crystal  space group  system  theory  remark  result  measured
CoNiSi$_4$  R$\bar{3}$m, rhombohedral  -  r2SCAN meta-GGA  -  volume 12.6 Å³/atom  -
rock-salt LiF  -  uniaxial strain ε = +1% along [001]  DFT (PBE)  -  energy relative to the unstrained cell 0.237 meV/atom; uniaxial stress, positive in tension 0.884 GPa  -
CuAu-ordered GaAlN$_2$  -  -  PET-OMat-S (machine-learned potential)  -  volume 11.2 Å³/atom  -
Cs$_3$RbBr$_4$  Pm$\bar{3}$m, cubic  -  DFT (PBEsol)  -  volume 45.1 Å³/atom  -
D022 VAl3  I4/mmm  -0.8% uniaxial strain along [110]  r2SCAN meta-GGA  without LO-TO splitting  highest zone-center phonon frequency 415 cm-1  -
zinc-blende InP  -  -  GW (G0W0@PBE)  -  theoretical band gap 1.18 eV  band gap = 1.42 eV
Sr2ZnP2  I4/mmm  -  WC  -  mean electron effective mass 0.45 m_e  -
VFeP  F-43m  -  PET-OMat-S (machine-learned potential)  -  bulk modulus 205 GPa  -
GaAl$_2$PSb$_2$  P3m1, trigonal  -  DFT (PBEsol)  -  density 4.250 g/cm³; mean distance to the nearest neighbour 2.510 Å; lattice constant a 4.184 Å; lattice constant c 10.26 Å; mean distance from the Sb site to its 4 nearest neighbours 2.615 Å  -
cubic BaF$_2$  -  -  RPBE  doubtful  hole mass (harmonic mean over directions) 4.275 m_e  -
hcp Li  P6$_3$/mmc, hexagonal  -  DFT (PBEsol)  -  volume 20.2 Å³/atom  volume = 21.34 Å³/atom (78 K, diffraction)
antifluorite Li$_2$Te  Fm$\bar{3}$m, cubic  uniaxial strain ε = -1.2% along [111]  GW (G0W0@PBE)  -  theoretical smallest direct gap 4.591 eV  -
TiGeSi  Fdd2  -  SCAN  doubtful: it includes the strain energy of another functional's geometry  formation energy -0.47 eV/atom  -
La$_2$S$_3$  P$\bar{3}$m1, trigonal  -  PET-OMat-S (machine-learned potential)  -  volume 26.9 Å³/atom  La2S3 (Pnma): volume = 25.78 Å³/atom (diffraction)
LiNiBC  P4/nmm  on the lattice of YNiBC  DFT (PBEsol)  -  mean distance to the nearest neighbour 1.781 Å; mean distance from the Li site to its 5 nearest neighbours 2.472 Å  -
marcasite-type FeSe$_2$  Pnnm, orthorhombic  uniaxial strain ε = -2% along [001]  GLLB-SC  -  theoretical band gap 0.69 eV  unstrained FeSe2 (orthorhombic, Pnnm): band gap = 1.0 eV
Heusler YPd2Pb  Fm-3m  -  DFT (PBEsol)  -  density 10.84 g/cm³; mean distance to the nearest neighbour 2.937 Å; lattice constant a 6.782 Å; mean distance from the Pb site to its 8 nearest neighbours 2.937 Å  a = 6.74 Å (powder X-ray diffraction)
C15 ZrMo2  Fd-3m  -1.2% biaxial strain in the (001) plane  DFT (PBE)  -  density of states within about 0.2 eV of the Fermi level 0.558 states/eV per atom; energy relative to the unstrained cell 3.976 meV/atom; mean in-plane stress, positive in tension -2.876 GPa  -
Ta$_2$Si  I4/mcm, tetragonal  (110)-plane biaxial strain: +1%  DFT (PBEsol)  -  phonon-limited resistivity at 300 K 38.3 μΩ cm  unstrained Ta2Si (I4/mcm): resistivity = 124 μΩ cm (293 K)
Cd$_2$HgS$_2$Se  I$\bar{4}$m2, tetragonal  -  WC  doubtful: it includes the strain energy of another functional's geometry  formation energy -0.44 eV/atom  -
CaCl$_2$  Fm$\bar{3}$m, cubic  -  revPBE+D3  -  bulk modulus 41 GPa  -
KI  Fm-3m  -  DFT-LDA  -  volume 39.5 Å³/atom  volume = 43.78 Å³/atom (diffraction)
hexagonal MoP  -  at 2 gigapascals  AM05  -  volume 13.9 Å³/atom  MoP (P-6m2) at ambient pressure: volume = 14.35 Å³/atom (diffraction)
Nowotny–Juza LiCdN  -  -  DFT-LDA  -  lowest optical phonon at the zone centre (negative if imaginary) 315.2 cm⁻¹  -